Simulation summary

Crystal & Space group & System & Method & Remark & Result & measured \\
\hline
zircon-type holmium phosphate & - & - & r2SCAN, Reuss's bound at 300 K & - & K_0 148 GPa & bulk modulus = 152 GPa (zircon, single crystal, 300 K, high-pressure single-crystal XRD) \\
BaPd(IO3)4 & P1 & - & r2SCAN+D4 & - & ΔE_f -0.77 eV per atom & - \\
cubic europium titanate & Pm-3m, #221 & - & vdW-DF3-opt2 & - & ΔE_f -3.40 eV per atom & - \\
monoclinic lanthanum dititanate & P21, #4 & - & DFT (LDA) & of the electrons alone, at long wavelengths & real part of the refractive index 2.41; birefringence Δn 0.116 & - \\
trigonal manganese(II) iodide & P-3m1, #164 & - & vdW-DF3-opt2 & in its own antiferromagnetic order & total magnetic moment per atom 0.00 μ_B/atom & - \\
antifluorite sodium sulfide & - & - & optB86b-vdW & - & lattice constant a 6.521 Å & a = 6.526 Å (antifluorite) \\
β-cadmium diphosphide & P43212, #96 & - & HSEsol & of the electrons alone, at long wavelengths & real part of the refractive index 2.89; birefringence Δn 0.0963 & refractive index = 3.281 (single crystal, at 632.8 nm, along c, 293 K) \\
monoclinic Li6Rb5B11O22 & C2, #5 & - & DFT-PBEsol & - & lattice constant a 11.657 Å; b 7.139 Å; c 13.733 Å; unit-cell angle β 107.36 deg & - \\
orthorhombic germanium monosulfide & Pnma, #62 & - & DFT-PBEsol & - & lattice constant a 10.289 Å; b 3.660 Å; c 4.167 Å & a = 10.494, b = 3.642, c = 4.305 Å (orthorhombic layered, single crystal, 300 K, single-crystal XRD, on the paper's own axes) \\
ilmenite NiTiO3 & R-3 & - & optB86b-vdW & - & ΔE_f -2.25 eV per atom & formation enthalpy = -1202.4 kJ/mol (298 K) \\
monoclinic CsSbSe2 & P21/c, #14 & geometry from r2SCAN plus rVV10 nonlocal correlation & DD-r2SCANH with spin-orbit coupling & - & calculated smallest direct gap 2.55 eV & - \\
orthorhombic holmium cobaltite & Pnma, #62 & based on the r²SCAN + U crystal structure & CAM-B3LYP & 4f levels left out & calculated bandgap energy 6.46 eV & - \\
TiB & Pnma & - & DFT (LDA) & - & ΔE_f -0.88 eV per atom & formation enthalpy = -160.25 kJ/mol (298 K) \\
pyrite-type PtSb2 & Pa-3 & - & HSE06, corrected for spin-orbit coupling & - & calculated smallest direct gap 0.38 eV & smallest direct gap = 0.4 eV \\
1T-zirconium disulfide & P-3m1, #164 & - & DFT (r2SCAN) & - & c 6.100 Å & a = 3.661, c = 5.815 Å \\
monoclinic CuO & C2/c & - & DFT (r2SCAN) & the highest of several in any direction; with HSE06's ε∞ & longitudinal-optical (LO) phonon frequency at the Brillouin zone center 645 cm-1 & - \\
scheelite calcium tungstate & - & - & vdW-DF-cx & - & volume 12.9 Å³/atom & volume = 13.02 Å³/atom (298 K, diffraction) \\
manganese metasilicate clinopyroxene & - & - & LAK & - & lattice constant a 9.589 Å; b 9.324 Å; c 5.365 Å; unit-cell angle β 102.13 deg & - \\
tetragonal dimanganese antimonide & - & - & DFT-PBEsol & - & lattice constant a 3.861 Å; c 6.199 Å & a = 4.086, c = 6.57 Å (Cu2Sb type) \\
monoclinic germanium phosphide & - & geometry from r2SCAN plus rVV10 nonlocal correlation & PBE0 & it relaxed far from the starting structure & calculated bandgap energy 1.72 eV & band gap = 0.9 eV \\
cubic chromium & Im-3m, #229 & - & r2SCANh & - & polycrystalline shear modulus G 116 GPa; effective isotropic Young modulus Y 256 GPa; Poisson coefficient ν in the isotropic approximation 0.105; elastic stiffness constant C11 272 GPa; elastic stiffness constant C12 26.1 GPa; elastic stiffness constant C13 26.1 GPa & shear modulus = 115.4 GPa, Young's modulus = 289 GPa (293 K), Poisson's ratio = 0.21 (isotropic), C11 = 339.8 GPa (bcc, 298 K), C12 = 66 GPa (single crystal) \\
trirutile zinc tantalate & - & - & RPBE & - & lattice constant a 4.840 Å; c 9.300 Å & - \\
monoclinic Mo4Y2O15 & P21/c, #14 & - & PBE0 & - & calculated smallest direct gap 5.80 eV & - \\
rock-salt titanium carbide & Fm-3m, #225 & - & PET-MAD (a learned potential that was trained on r2SCAN), at its own relaxed structure and not DFT's & - & ΔE_f -1.00 eV per atom & formation enthalpy = -183.7 kJ/mol (298 K, nonstoichiometric compound) \\
orthorhombic yttrium tritelluride & Cmcm, #63 & - & rev-vdW-DF2 & - & ΔE_f -0.95 eV per atom & - \\
defect chalcopyrite mercury indium selenide & - & - & BEEF-vdW & - & ΔE_f -0.42 eV per atom & - \\
cubic niobium iron antimonide & F-43m, #216 & - & BEEF-vdW & - & longitudinal acoustic velocity (v_L) 5.62 km s⁻¹; transverse sound velocity v_t 3.06 km s⁻¹; Θ_D 388 K & Debye temperature = 375 K (polycrystal, calorimetric, C/T vs T² fit below 11 K) \\
nickel orthosilicate spinel & - & - & DFT (r2SCAN) & - & μ_spin(Ni) 1.66 μB & Ni2SiO4 (Pnma): ordered moment = 2.08 μB (for Ni, the larger of two sites' moments, at 2 K, by neutron diffraction, on a powder) \\
monoclinic Pb2VO8Se2Cl & P21, #4 & - & hybrid DFT (HSE06) & - & calculated smallest direct gap 2.87 eV & - \\
orthorhombic W2BiErO9 & Pnma, #62 & - & r2SCAN+D4 & - & lattice constant a 31.817 Å; b 5.620 Å; c 3.927 Å & a = 32.112, b = 5.64, c = 3.958 Å (293 K, diffraction, on the paper's own axes) \\
tetragonal Ru2Ge3 & P-4c2, #116 & - & AM05 & - & ΔE_f -0.39 eV per atom & - \\
orthorhombic calcium chloride & Pnnm, #58 & - & DFT (r2SCAN) & - & energy required to separate the solid into free neutral atoms 4.30 eV per atom & cohesive energy = 4.23 eV per atom \\